Within PBE, K2CuNbSe4 (#70) is found to have a density of 3.76 g/cm³ and a cohesive energy of 3.80 eV/atom.

Cr3C2 (chrome carbide) (#62) was studied in PBE, where its shear modulus equals 170 GPa and its Young's modulus equals 434 GPa. Experiment gives Cr3C2 (Pnma) a shear modulus of 182 GPa (polycrystal, ultrasonic interferometry) and a Young's modulus of 400 GPa.

Mn3IrH (#166) was studied in r²SCAN, where its largest atomic moment equals 3.22 μB, its magnetisation equals 0.00 T, its size of the spin polarisation at Fermi level equals 0.0 % and its lead of parallel spins over the best other order equals -320 meV per magnetic atom.

LiOH·H2O (#38) was studied in r²SCAN, where its calculated least direct gap equals 4.44 eV.

ZrCr2H2 (#82) was studied in PBE, where its shear modulus equals 59 GPa and its Young's modulus equals 152 GPa.

Sn5GeAs4 (#156) was studied in r²SCAN, where its magnetic moment equals 0.0 μB/atom.

CoRh8 (I4/mmm) was studied in r²SCAN, where its volume equals 13 Å³/atom.

Cs2HgSn (Cmcm) was studied in HSE06 with spin-orbit coupling, where its calculated band gap equals 0.7 eV.

Li4Fe2Zr2O9 (P-1) was studied in r2SCAN+U, where its magnetic moment equals 0.0 μB/atom.

CaAlSiH (#156) was studied in r2SCANh, where its formation energy equals -0.5 eV/atom.

Within r2SCAN+rVV10, NaSnC4 (P-3m1) is found to have a magnetic moment of 0.0 μB/atom.

BaErCuSe3 (#63) was studied in HSEsol, where its density equals 6.79 g/cm³ and its energy above competing phases equals -59 meV/atom.

NbBeB (#187) was studied in r²SCAN, where its density equals 6.20 g/cm³, its cohesive energy equals 6.19 eV/atom and its states at Fermi level equals 0.08 per eV per atom.

LuBiSe3 (#11) was studied in r2SCAN+rVV10, where its calculated band gap equals 1.6 eV.

C15 CaNi2 (#227) was studied in r²SCAN, where its density equals 5.80 g/cm³, its energy above competing phases equals -19 meV/atom, its cohesive energy equals 3.92 eV/atom and its states at Fermi level equals 0.74 per eV per atom.

Within r²SCAN, BaMnP2 (#44) is found to have a magnetic moment of 0.0 μB/atom.